Calculated properties

Calculations on the (20-21) face of Ba2Pd9Hg (space group P-6m2) with r²SCAN+rVV10 yield a surface energy of 1.38 J/m².

With r²SCAN+rVV10, we obtain for the (023) surface of BaSb2Te4 (space group Cmcm) a surface energy of 0.35 J/m².

Calculations on RaSn2O5 (space group P-1) with HSE06 yield a volume of 17.0 Å³ per atom.

Calculations on Na6Ag4Mg5Si5O20 (space group Pc) (ion: Mn2+) with a hybrid's calculation of manganese's light (HSE06 ΔSCF on r²SCAN+U's structure, scaled to measurement) yield an energy of Mn²⁺'s emission of 2.34 eV.

Calculations on Bi2Te3 (bismuth(III) telluride) (space group Fd-3m) with r²SCAN+rVV10 yield a formation energy of 0.09 eV per atom. When Bi2Te3 (R-3m) is measured, the formation enthalpy is -78.24 kJ/mol (298 K).

With r²SCAN, we obtain for YSiO3F (space group P-62c) a bulk modulus of 138 GPa.

Calculations on CdSiTe3 (space group R-3) with r²SCAN+rVV10 yield a density of 5.72 g/cm³, an energy above competing phases of 92 meV/atom, a cohesive energy of 2.88 eV/atom and a states at Fermi level of 0.73 per eV per atom.

Calculations on LaCuO3 (space group Im-3) with r²SCAN yield a mass that the first step gives off as O2 of 2.1 %.

With r²SCAN, we obtain for Nd3SiN3 (space group P2_1/m) a density of 7.05 g/cm³, an energy above competing phases of 96 meV/atom and a states at Fermi level of 0.16 per eV per atom.

Calculations on HfTi3Ge7TcF32 (space group Cm) with r²SCAN+rVV10 (remark: the magnetic order is undecided) yield a largest atomic moment of 3.47 μB, a magnetisation of 0.09 T and a lead of parallel spins over the best other order of 0.0 meV per magnetic atom.

Calculations on SrFeSi (space group P4/nmm) (spin polarisation off) with r²SCAN yield a density of 3.97 g/cm³, a cohesive energy of 3.91 eV/atom and a states at Fermi level of 0.483 per eV per atom.

Calculations on Li2PaBr6 (space group P-31m) with r²SCAN+rVV10 yield a volume of 28.0 Å³ per atom.

With HSEsol, we obtain for ordered Mg0.2Cd0.8Se (space group I-4) a magnetic moment of 0.00 μB per atom.

Calculations on PdIn14Ge6S28 (space group P-1) with r²SCANh yield a computed least direct gap of 1.64 eV, a density of 4.53 g/cm³ and an energy above competing phases of 106 meV/atom.

With r²SCAN, we obtain for MnFeOs2 (space group Cmcm) a volume of 13.1 Å³ per atom.

Calculations on Ni3Be2 (space group I4/mmm) with r²SCAN yield a volume of 9.0 Å³ per atom.